At the PET-MAD-S 1.6 (machine-learned potential) level, Al$_6$Sb$_5$As (space group Cm) (remark: without LO-TO splitting) shows a highest optical phonon frequency at Γ of 334 cm-1.
According to HSE06, Cs$_2$Ca$_2$AsSb (space group P4mm) has a calculated electronic band gap of 2.36 eV.
According to SCAN+rVV10, CSe$_2$ (space group P4$_2$/mnm) has a calculated minimum direct band gap of 2.432 eV.
According to SevenNet-0 (machine-learned potential), NaZnAsO$_4$ (space group I$\bar{4}$) has a C$_{44}$ of 26.24 GPa, a Poisson's ratio from the Hill-averaged bulk and shear moduli of 0.295, a polycrystalline longitudinal sound velocity of 4.112 km s⁻¹, a shear sound speed (polycrystalline) of 2.216 km s⁻¹ and a θ$_D$ from elastic constants of 297.2 K.
At the PBEsol level, Cs$_2$RbIrO$_6$ (space group Fm$\bar{3}$m) shows a lowest Γ-point phonon frequency excluding acoustic modes (imaginary reported as negative) of 25.38 cm-1.
At the PET-OMat-S (machine-learned potential) level, SrAg$_2$GeSi (space group I4mm) shows a lowest Γ-point phonon frequency excluding acoustic modes (imaginary reported as negative) of 78.86 cm-1.
At the r2SCAN level, CaO (space group P6$_3$mc) shows a median energy of optical transitions of 8.312 eV.
According to HSE06+D3(BJ), C$_7$H$_5$Br$_2$NO$_2$ (space group P$\bar{1}$) (+3% uniaxial strain along [001]) has a cell volume per atom of 12.3 Å3/atom. Experimentally, unstrained C7H5Br2NO2 (P-1) has a volume of 12.35 Å³/atom (293 K, diffraction).